{"formula": "CuIn2Al3O8", "sg": "P1", "case": "point defect Hg_{In} (site 2 of 2), substitution level 1/4", "xc": "PBE", "substitutional energy [eV]": 2.65}
{"formula": "ordered Sn0.25Si0.75", "sg": "R-3m", "case": "neutral point defect Va_{Si} (next to 1 Si and 3 Sn), 32-atom cell, Sn-rich growth conditions", "xc": "PBEsol", "formation energy [eV]": 1.27}
{"formula": "C15 NbCr2", "sg": "Fd-3m", "case": "point defect Mn_{Cr}, substitution level 1/16", "xc": "PBE", "lattice constant a [angstrom]": 6.938, "avg. dopant–NN distance (6 neighbors) [angstrom]": 2.448, "lattice volume change on a per-atom basis [%]": -0.369}
{"formula": "ordered Ba0.5Sr0.5O", "case": "(11-20) slab, thickness ≈ 8 Å, indexed as {110} in the underlying cubic cell", "xc": "HSE06@PBE", "calculated minimum vertical band gap [eV]": 3.084}
{"formula": "PbSnSe2", "sg": "P4/nmm", "case": "neutral H interstitial, 32-atom cell, from the pure elements", "xc": "SevenNet-l3i5 (machine-learned potential)", "formation energy [eV]": 0.82}
{"formula": "PtNiSi2 (100) surface", "sg": "Pmn21", "case": "t_film = 5.2 Å", "xc": "PBEsol", "E_vac − E_F [eV]": 4.60}
{"formula": "NaTaN2", "sg": "R-3m", "xc": "revTPSS", "remark": "doubtful: it includes the strain energy of another functional's geometry", "ΔH_f [eV/atom]": -0.90}
{"formula": "CoNiCu (100) surface", "sg": "C2/m", "case": "t_film = 18.3 Å", "xc": "PBEsol", "surface formation energy [J m-2]": 2.60}
{"formula": "PtAgMg", "sg": "Imma", "xc": "LDA", "lattice constant a [angstrom]": 5.467, "b [angstrom]": 5.151, "cell parameter along the c axis [angstrom]": 7.372, "theoretical density [g cm⁻³]": 10.47, "mean distance to the closest neighbouring atom [angstrom]": 2.744, "average distance between Mg and its 16 nearest neighbours [angstrom]": 3.129}
{"formula": "CaSbAsO6", "sg": "P312", "case": "neutral point defect Ca_{i}, 27 atoms per supercell, pure elements as reference", "xc": "revTPSS", "remark": "doubtful: it includes the strain energy of another functional's geometry", "formation energy [eV]": -0.28}
{"formula": "LiCl", "sg": "P63mc", "case": "(11-20) surface, 11.8 Å film", "xc": "PBE", "ionization potential (IP) [eV]": 7.59}
{"formula": "TiTaC2 (11-20) surface", "sg": "R-3m", "case": "t_film = 4.6 Å", "xc": "SevenNet-l3i5 (machine-learned potential)", "surface formation energy [J m-2]": 3.22}
{"formula": "CuPt-ordered Ga0.5Al0.5As (11-20) surface", "case": "t_film = 8.1 Å", "xc": "HSE06@PBE", "conduction band minimum below the vacuum level [eV]": 3.78}
{"formula": "2H-GaCuO2", "sg": "P63/mmc", "case": "neutral Cu vacancy, 32-atom cell", "xc": "PBE", "remark": "doubtful", "net magnetic moment of the simulation cell (spin only) [μ_B]": 1}
{"formula": "Pt6AgAu5", "sg": "I4mm", "xc": "PBEsol", "remark": "doubtful", "electronic DOS in a window of about ±0.4 eV centered on the Fermi energy [states/eV per atom]": 0.793}
{"formula": "tetradymite-type Sb2SeTe2", "case": "isolated sheet, thickness of 2 layers", "experiment": "bulk Sb2SeTe2 (R-3m): band gap = 0.34 eV (296 K, optical transmission)", "xc": "LDA (VWN)", "calculated minimum vertical band gap [eV]": 0.419}